{"formula": "ordered Mg0.75Zn0.25O", "sg": "R-3m", "case": "+1% [11-20] uniaxial strain, lateral dimensions fixed", "xc": "r²SCANh", "calculated energy band gap [eV]": 4.67}
{"formula": "wolframite-type ScNbO4", "sg": "P2/c", "case": "-2% biaxial strain in the (001) plane", "xc": "rSCAN", "electron effective mass [m_0]": 1.76}
{"formula": "SiC (carborundum)", "sg": "P63/mmc", "xc": "WC", "electronic DOS in a window of about ±0.2 eV centered on the Fermi energy [states/eV per atom]": 0.101}
{"formula": "MgHfTiO5", "sg": "Amm2", "case": "biaxial ε_∥ = -3%, (100) plane", "xc": "PBEsol", "lattice constant a [Å]": 10.43, "lattice parameter b [Å]": 3.740, "unit-cell parameter c [Å]": 9.696, "mass per unit volume [g/cm^3]": 5.807, "average nearest-neighbor distance ⟨d_NN⟩ [Å]": 1.918, "shortest center-to-vertex distance in the Ti coordination polyhedron [Å]": 1.782}
{"formula": "TaCoAl4", "sg": "R-3m", "xc": "PBE", "remark": "doubtful", "unit-cell parameter c [Å]": 26.53}
{"formula": "ordered Mg0.75Zn0.25S0.5Se0.5", "sg": "P3m1", "xc": "PBEsol", "hole eff. mass (directional harmonic avg.) [m_0]": 0.572}
{"formula": "Mg3Zn3S5Te", "sg": "P3m1", "xc": "PBE", "formation enthalpy [eV atom⁻¹]": -1.01}
{"formula": "ordered Ge0.375Si0.625", "sg": "P3m1", "xc": "GFN1-xTB (tight binding)", "mean atomic volume [Å³/atom]": 22.8}
{"formula": "ordered Ta0.5Nb0.5Fe2In", "sg": "R-3m", "xc": "MACE-MPA-0 (machine-learned potential)", "K_0 [GPa]": 167}
{"formula": "CaTaTe3", "sg": "P63/mmc", "xc": "PET-OMat-S (machine-learned potential)", "mean atomic volume [Å³/atom]": 30.1}
{"formula": "ordered W0.5Mo0.5O3", "sg": "P4cc", "case": "-1.5% biaxial strain parallel to (100), zero out-of-plane strain", "xc": "r2SCAN", "strain energy [meV per atom]": 3.529, "mean in-plane normal stress in the tension-positive convention [GPa]": -2.945}
{"formula": "Pb2ZrSnO6", "sg": "R3m", "xc": "PBE", "lattice constant a [Å]": 5.888, "unit-cell parameter c [Å]": 14.67, "mass per unit volume [g/cm^3]": 8.146, "average nearest-neighbor distance ⟨d_NN⟩ [Å]": 2.139, "shortest center-to-vertex distance in the Sn coordination polyhedron [Å]": 2.054, "d_max from Sn to its first coordination shell [Å]": 2.134}
{"formula": "MgCrO4 (magnesium chromate(VI))", "sg": "Cmcm", "case": "-1% strain applied along the [001] axis", "xc": "PET-OMAD-S (machine-learned potential)", "mean atomic volume [Å³/atom]": 12.0, "experimental value": "unstrained MgCrO4 (Cmcm): volume = 11.78 Å³/atom (diffraction)"}
{"formula": "In2GaSb2Bi", "sg": "Cm", "xc": "PET-MAD-S 1.6 (machine-learned potential)", "remark": "without LO-TO splitting", "highest Γ-point phonon frequency [1/cm]": 202}
{"formula": "α-cristobalite SiO2", "sg": "P41212", "case": "+2% uniaxial strain along [110]", "xc": "non-SCC DFTB (tight binding)", "mean atomic volume [Å³/atom]": 13.8, "experimental value": "unstrained SiO2 (P41212): volume = 14.27 Å³/atom (diffraction)"}
{"formula": "TiNbGe2Si2", "sg": "F222", "case": "with the lattice vectors of TiVGe2Si2", "xc": "r2SCAN", "calculated energy band gap [eV]": 0.00}
{"formula": "ordered Mg0.25Zn0.75O", "sg": "Cm", "xc": "SevenNet-l3i5 (machine-learned potential)", "mean atomic volume [Å³/atom]": 12.4}
{"formula": "hexagonal gadolinium(III) oxide", "xc": "PBEsol", "remark": "without LO-TO splitting", "highest Γ-point phonon frequency [1/cm]": 473, "experimental value": "Gd2O3 (Ia-3): highest zone-centre phonon = 569 cm⁻¹ (powder, Raman)"}
{"formula": "L12 Fe3Pd", "sg": "Pm-3m", "xc": "PBEsol", "mass per unit volume [g/cm^3]": 9.207, "average nearest-neighbor distance ⟨d_NN⟩ [Å]": 2.595, "lattice constant a [Å]": 3.669, "mean Pd-site bond distance (CN = 12) [Å]": 2.595, "experimental value": "a = 3.818 Å (diffraction)"}
{"formula": "double perovskite Na2LiAlH6", "case": "+1% strain applied along the [110] axis", "xc": "PBEsol", "mass per unit volume [g/cm^3]": 1.470, "average nearest-neighbor distance ⟨d_NN⟩ [Å]": 1.928, "shortest center-to-vertex distance in the Al coordination polyhedron [Å]": 1.746, "d_max from Al to its first coordination shell [Å]": 1.754, "average transverse strain [%]": -0.172, "experimental value": "unstrained Na2LiAlH6 (Fm-3m): density = 1.405 g/cm³"}
{"formula": "La2CrFeO6", "sg": "R-3", "xc": "r²SCAN+rVV10", "remark": "doubtful: it includes the strain energy of another functional's geometry", "formation enthalpy [eV atom⁻¹]": -2.78}
{"formula": "ordered In0.5Ga0.25Al0.25As", "sg": "P-42m", "xc": "MACE-MPA-0 (machine-learned potential)", "stiffness matrix element C44 [GPa]": 38.00, "Poisson's ratio (Hill)": 0.313, "empirically estimated Vickers hardness [GPa]": 3.830, "v_L (polycrystal) [km s⁻¹]": 4.363, "polycrystalline transverse sound velocity [km s⁻¹]": 2.278, "θ_D from the mean sound velocity [K]": 254.2}
{"formula": "La2ScGa9", "sg": "P-3m1", "xc": "PBE", "calculated energy band gap [eV]": 0.00}
{"formula": "W2MoSi6", "sg": "C222", "case": "biaxial ε_∥ = -1%, (001) plane", "xc": "RPBE", "mean atomic volume [Å³/atom]": 13.5}
{"formula": "AlAsO4 (aluminium arsenate)", "sg": "I-4", "xc": "PBEsol", "stiffness matrix element C33 [GPa]": 46.13, "stiffness matrix element C44 [GPa]": 15.62, "Poisson's ratio (Hill)": 0.181, "v_L (polycrystal) [km s⁻¹]": 4.023, "polycrystalline transverse sound velocity [km s⁻¹]": 2.510, "θ_D from the mean sound velocity [K]": 323.2}
{"formula": "CrMoO6", "sg": "P4/mbm", "xc": "r2SCAN", "formation enthalpy [eV atom⁻¹]": -1.58}
{"formula": "GeSi2N4", "sg": "Pm", "case": "biaxial ε_∥ = -2.4%, (100) plane", "xc": "PBE+D3(BJ)", "calculated direct band gap [eV]": 3.669}
{"formula": "In3Sb3P4As2", "sg": "Cm", "xc": "PET-OMAD-S (machine-learned potential)", "mean atomic volume [Å³/atom]": 27.0}
{"formula": "ordered Na0.5Li0.5FeSb", "sg": "P4mm", "xc": "MACE-MPA-0 (machine-learned potential)", "K_0 [GPa]": 38}
{"formula": "HfSnO4", "sg": "I41/a", "case": "at a pressure of 12 GPa", "xc": "r2SCAN", "electron effective mass [m_0]": 0.43}
{"formula": "CdGeCl6", "case": "two-dimensional structure", "xc": "PBE", "electron affinity (EA) [eV]": 5.22}
{"formula": "InVCGe", "sg": "R3m", "xc": "PW91", "remark": "doubtful: it includes the strain energy of another functional's geometry", "formation enthalpy [eV atom⁻¹]": 0.63}